| formula | symmetry | system | experimental value | method | remark | result |
|---|---|---|---|---|---|---|
| B2NP | P-6m2 | at 2 GPa | - | PBE+D3(BJ) | without LO-TO splitting | maximum zone-center phonon frequency (no LO-TO splitting) 1361 cm⁻¹ |
| NiCu9Al2 | P-3m1 | under 2.5 GPa | - | DFT (PBEsol) | - | V/N 12 Å3/atom |
| TiMo2SnS8 | C2/m | - | - | PET-OMat-S (machine-learned potential) | - | enthalpy of formation -0.7 eV/atom |
| Mg3Cu3Sb4 | P-43m | - | - | PET-OMAD-S (machine-learned potential) | - | V/N 24 Å3/atom |
| Cu2NiSn | Pmmn | under biaxial strain of +3% in the (001) plane | unstrained Cu2NiSn (Fm-3m): volume = 13.26 Å³/atom (diffraction) | DFT (PBEsol) | - | V/N 14 Å3/atom |
| AgP2 | P21/c | - | - | HSE03 | - | computed Eg 1.1 eV |
| Pt3Pd3GeSi2 | Amm2 | under biaxial strain of +1.2% in the (001) plane | - | DFT (PBEsol) | - | V/N 15 Å3/atom |
| Co5Pd | Amm2 | +3% biaxial strain in the (001) plane | - | SCAN | - | electronic density of states near the Fermi level (within about 0.4 eV) 0.856 states/eV per atom; spin polarization ratio near the Fermi energy -69.65 %; max. atomic spin moment ms 1.972 μB |